AuGeLa (P-6m2, hexagonal)
functional: r²SCAN
volume: 24.1 Å3/atom
lab value: AuGeLa (P63mc): volume 23.45 Å³/atom (diffraction)

CsPaS3 (P6_3/mmc, hexagonal)
functional: r²SCAN+rVV10
volume: 31.7 Å3/atom